- tetragonal strontium molybdate, substitutional H impurity at the O site, 2.5% H: HISS (remark: doubtful: differences from other cells or methods may come from unequal k-meshes, smearings or other settings) largest spin moment on one atom 0.487 μB
- CrSeI in Pmmn, sheet, 1 layer: hybrid DFT (HSE06) largest spin moment on one atom 3.134 μB
- orthorhombic perovskite RhSmO3(100) slab, 8.6 Å film: DFT (PBEsol) largest spin moment on one atom 5.010 μB
- cubic cesium silver iron chloride: r2SCAN+rVV10 (remark: not the ground state) largest spin moment on one atom 4.026 μB; vs expt.: ordered moment 3.5 μB (for Fe, 1.5 K, neutron powder diffraction)
- KRb2TeH in P4/mmm, substitutional As impurity at the Te site, 1 in 8: optB86b-vdW (remark: doubtful: differences from other cells or methods may come from unequal k-meshes, smearings or other settings) largest spin moment on one atom 0.321 μB
- CuAl2O4 in Fd-3m: hybrid DFT (HSE06) largest spin moment on one atom 0.823 μB
- orthorhombic CuSrO2, substitutional Ru impurity at the Cu site, 1 in 8: DFT (r2SCAN) (remark: doubtful) largest spin moment on one atom 1.815 μB
- VHf2S3Se3 in Cm, sheet, 2 layers: HSE06+D3(BJ) largest spin moment on one atom 1.164 μB
- IrSr4O6 in R-3c: DFT (PBEsol) largest spin moment on one atom 0.485 μB
- MoZnF6 in C2/m, sheet, 1 layer: DFT (r2SCAN) largest spin moment on one atom 1.260 μB
- SnMn2MgO6 in R3: DFT (PBEsol) largest spin moment on one atom 3.718 μB
- SnZnSc2N4 in Pm, neutral Sn vacancy, 32-atom cell: DFT (PBEsol) largest spin moment on one atom 0.661 μB